DFT results

Ni3Sn2Bi2 (Cm, No. 8), at a pressure of 6 GPa by PBEsol => lattice parameter a 12.20 Å, b 4.047 Å, unit-cell edge length c 5.284 Å, density 10.97 g/cm^3, average nearest-neighbor distance 2.578 Å, d_min(Bi–first shell) 2.593 Å
CoP3 (cobalt triphosphide) (Im-3, No. 204) by PBE => lattice parameter a 7.718 Å, density 4.388 g/cm^3, average nearest-neighbor distance 2.222 Å; vs measured: a = 7.711 Å (diffraction), density 4.407 g/cm³ (x-ray)
ThFe2 (Fd-3m, No. 227) by r2SCAN => lattice parameter a 7.479 Å, density 10.91 g/cm^3, average nearest-neighbor distance 2.796 Å, d_min(Fe–first shell) 2.644 Å, longest Fe bond length in the first coordination shell 2.644 Å
GeSnO3 (Amm2, No. 38), at a pressure of 5 GPa by PBE => lattice parameter a 3.956 Å, b 5.766 Å, unit-cell edge length c 5.792 Å, density 6.016 g/cm^3, average nearest-neighbor distance 1.970 Å, d_min(Sn–first shell) 1.992 Å
hcp cadmium metal (P6_3/mmc, No. 194) by PBEsol => lattice parameter a 2.966 Å, unit-cell edge length c 5.512 Å, density 8.892 g/cm^3, average nearest-neighbor distance 2.966 Å, d_min(Cd–first shell) 2.966 Å, longest Cd bond length in the first coordination shell 3.245 Å; vs measured: a = 2.979, c = 5.616 Å (hcp, polycrystal, 298 K, powder x-ray diffraction), density 8.65 g/cm³ (hcp, 293 K)
LiGaVS4 (Imma, No. 74) by PBEsol => lattice parameter a 6.714 Å, b 7.197 Å, unit-cell edge length c 10.41 Å, density 3.377 g/cm^3, average nearest-neighbor distance 2.360 Å, d_min(S–first shell) 2.337 Å
CaB6 (calcium hexaboride) (Pm-3m, No. 221) by PBEsol => lattice parameter a 4.130 Å, density 2.474 g/cm^3, average nearest-neighbor distance 1.860 Å; vs measured: a = 4.151 Å (cubic), density 2.46 g/cm³ (CaB6 type)
Sr3HfTi2O9 (P4/mmm, No. 123) by PBEsol => lattice parameter a 3.981 Å, unit-cell edge length c 11.84 Å, density 6.026 g/cm^3, average nearest-neighbor distance 2.120 Å, d_min(O–first shell) 1.916 Å, longest O bond length in the first coordination shell 2.075 Å